DFT results

Ca2RuPt3Si4 [P-4m2], neutral Ru-on-Pt antisite (5-fold site), 30-atom cell, from the pure elements | MS-B86bl (remark: doubtful: it includes the strain energy of another functional's geometry) | formation enthalpy: 1.39 eV
MgLa12In3 [P4/mmm], Hf substituting for La (site 2 of 5), 4.17% Hf | GGA-PBEsol (remark: doubtful: a reported test of magnetic order or of stability may not show what is said of it) | mean density of states in a window of roughly ±0.4 eV centred on E_F: 1.226 states/eV per atom
Ti3Co2Cu3 [P-62m] | SCAN+rVV10 (remark: doubtful: it includes the strain energy of another functional's geometry) | heat of formation: -0.23 eV atom⁻¹
CN [Pnnm, no. 58] | rev-vdW-DF2 | calculated largest spacing between adjacent energy levels near the Fermi level: 4.020 eV | calculated electronic gap between occupied and empty levels: 4.020 eV
Hf₂TiN₂ (hafnium titanium nitride) [C2/m, no. 12], (001) face, 5.6 Å slab | GGA-PBEsol | work function φ: 3.08 eV
Hf₂ZrNi₄As₄ (hafnium zirconium nickel arsenide) [I4̄2m, no. 121] | HSE | unit-cell edge length a: 5.756 angstrom | unit-cell parameter c: 11.38 angstrom | density: 8.655 g/cm3 | nearest-neighbor distance averaged over all atoms: 2.457 angstrom | mean interatomic distance between nickel and its 7 nearest neighbouring atoms: 2.487 angstrom
Sn₂TaS₄Se₂ [C2/m, no. 12], nanosheet, thickness 1 layer | mBEEF (remark: doubtful: it includes the strain energy of another functional's geometry) | heat of formation: -0.51 eV atom⁻¹
CdHg2SeTe2 [C2], Al substituting for Cd, 1 in 4 | vdW-DF-cx (remark: doubtful: it includes the strain energy of another functional's geometry) | substitutional energy: -0.15 eV
TiPdGe [P63mc], (11-20) surface, 6.3 Å film | TM (remark: doubtful: it includes the strain energy of another functional's geometry) | γ_surf: 2.09 J m-2
Pt-Cu-Al compound PtCu₂Al [F4̄3m, no. 216] | SOGGA | calculated energy gap: 0.00 eV
In6AlAs6Sb [R3m], P substituting for As (site 6 of 6), 16.7% P | GGA-PBEsol | calculated electronic gap between occupied and empty levels: 0.000 eV
ZrAuIn [P63/mmc], (11-20) surface, 7.2 Å film | r²SCAN | γ_surf: 1.35 J m-2
TiVN (titanium vanadium nitride) [P3m1, no. 156], (112̄0) face, 8.7 Å slab | optB88-vdW | net magnetization: 0.11 μB/atom
La-Cu-Pd-Sn compound La₄CuPdSn₈ [Cm, no. 8] | vdW-DF2 (remark: doubtful: it includes the strain energy of another functional's geometry) | heat of formation: -0.42 eV atom⁻¹
Al₃InP₃Sb [Pm, no. 6] | r²SCAN | speed of sound (shear waves, polycrystal): 3.368 km s⁻¹ | elastic Debye temperature θ_D: 387.8 K
CaScSe₂ (calcium scandium selenide) [R3̄m, no. 166], (101̄0) face, 5.7 Å slab | SOGGA | mean density of states in a window of roughly ±0.2 eV centred on E_F: 0.869 states/eV per atom
Ca-Ir-Sn compound Ca₃IrSn₃ [P1̄, no. 2] | DFT-LDA | mean density of states in a window of roughly ±0.4 eV centred on E_F: 0.451 states/eV per atom
Cu₂STe [I4̄2d, no. 122] | BEEF-vdW | heat of formation: -0.12 eV atom⁻¹
CoCr₂Se₄ (cobalt chromium selenide) [C2/m, no. 12], (001) face, 16.3 Å slab | r²SCAN | work function φ: 5.18 eV
In₃Al₂P₅ (indium aluminum phosphide) [Cm, no. 8] | HSE | calculated energy gap: 2.18 eV [expt.: In3Al2P5 (alloy, P63mc): band gap 2.23 eV (nanostructure, 300 K, photoluminescence)]
Mg2PdZn5 [I4/mmm], Mn substituting for Mg, 1 in 8 | r2SCAN+rVV10 | substitutional energy: -0.09 eV
Sr₃Ta₂O₈ (strontium tantalum oxide) [R3̄m, no. 166] | SevenNet-0 (machine-learned potential) | heat of formation: -3.00 eV atom⁻¹
Ti3WZn2 [P4/mmm], Ga substituting for Zn, 1 in 8 | GGA-PBEsol | mean density of states in a window of roughly ±0.4 eV centred on E_F: 0.830 states/eV per atom
Rb2O, (10-10) film, about 14 Å thick, with K for the outermost Rb | GGA-PBEsol | EA: 1.56 eV
LiSrBi [P4/nmm], (100) surface, 4.8 Å film | PBEsol+D3 (remark: doubtful: it includes the strain energy of another functional's geometry) | γ_surf: 0.81 J m-2
PbCdOCl2 [P21/c], neutral Cl vacancy (2-fold site), 40-atom cell, from the pure elements | HSE | formation enthalpy: 3.38 eV
Al₂In₂PSb₃ [Cmm2, no. 35] | GGA-PBEsol (remark: doubtful: the gap is so narrow that the bands may be inverted) | electron effective mass: 0.16 mₑ
Nb4Mo [I4/m], (110) surface, 5.1 Å film | mBEEF | work function φ: 3.87 eV
HfNbWC₃ (hafnium niobium tungsten carbide) [P3m1, no. 156], (112̄0) face, 9.5 Å slab | HSE | calculated energy gap: 0.00 eV
Cs3Tl2GaO6 [C2/m] | DD-PBE0 | calculated energy gap: 2.59 eV
SnSi₃ (tin silicide) [P4̄m2, no. 115], neutral vacant silicon site (Va_Si) (next to 2 Si and 2 Sn), 32-atom cell, Si-rich growth conditions | r²SCAN | formation enthalpy: 1.97 eV
Pt₄S₄Se₃Te [Pm, no. 6] | mBEEF | mean density of states in a window of roughly ±0.4 eV centred on E_F: 0.150 states/eV per atom